Calculated properties

With DFT-PBEsol, we obtain for the (010) surface of GeSiN2O (space group Cc) (8.5 Å film) a mean distance to the nearest neighbour of 1.685 Å, a distance between the film's outermost nuclei of 7.125 Å and a shortest distance between two atoms of 1.619 Å.
With DFT-r2SCAN, we obtain for a (11$\bar{2}$0) slab of yttrium aluminum indium nitride (YAlInN$_{3}$) (space group P3m1, No. 156) (t$_{film}$ = 6.5 Å) an electron affinity of 3.7 eV.
With DFT-r2SCAN, we obtain for hafnium titanium vanadium oxide (HfTi$_{2}$VO$_{8}$) (space group Cmm2, No. 35) a density of states within about 0.4 eV of the Fermi level of 0.076 states/eV per atom, a spin polarisation near the Fermi level of 98.27 % and a largest spin moment on one atom of 0.796 μB.
Calculations on BaSrHf2O6 (space group Cmcm) with DFT-r2SCAN yield a lattice constant a of 8.237 Å, a lattice constant b of 8.285 Å, a lattice constant c of 8.232 Å, a density of 8.015 g/cm³, a mean distance to the nearest neighbour of 2.207 Å and a mean distance from Hf to its 6 nearest neighbours of 2.076 Å.
Calculations on Hf$_{2}$SSe$_{2}$Te (space group P3m1, No. 156) with r2SCAN+D3(BJ) (remark: doubtful) yield a density of states within about 0.4 eV of the Fermi level of 0.116 states/eV per atom.
With DFT-PBEsol, we obtain for a neutral H interstitial in HfGeSi2O8 (space group Pmm2) (24-atom cell, from the pure elements) a formation energy of 2.0 eV.
Calculations on orthorhombic NiGe (space group Pnma) with DFT-PBE yield a lattice constant a of 5.392 Å, a lattice constant b of 3.481 Å, a lattice constant c of 5.836 Å, a density of 7.963 g/cm³, a mean distance to the nearest neighbour of 2.352 Å and a shortest distance between two atoms of 2.352 Å. Experiment gives it a = 5.4, b = 3.45, c = 5.85 Å (powder, X-ray diffraction, on the paper's own axes).
With PET-OMat-S (machine-learned potential), we obtain for EuGeN2 (space group P3m1) an elastic constant C44 of 7.88 GPa, a Poisson's ratio (Hill average) of 0.426, a longitudinal speed of sound in a polycrystal of 3.940 km/s, a transverse speed of sound in a polycrystal of 1.415 km/s and an elastic Debye temperature of 188.8 K.
Calculations on Ga2SeS (space group C2/m) with DFT (LDA) yield a volume of 22 Å³/atom.
Calculations on Mg$_{4}$SiGe$_{3}$N$_{8}$ (space group P1, No. 1) with PET-OMat-S (machine-learned potential) yield a volume of 12 Å³/atom.
With DFT-PBE, we obtain for a (1 1 0) slab of rubidium sodium titanium fluoride (RbNaTiF$_{6}$) (space group F$\bar{4}$3m, No. 216) (t$_{film}$ = 9.0 Å) a calculated band gap of 4.2 eV.
Calculations on a thin film exposing the (100) face of InGa$_{2}$P$_{2}$As (around 8 Å in thickness, indices relative to the ordered structure's axes, outermost As exchanged for Sb) with PBE+D3 yield a calculated band gap of 1.2 eV.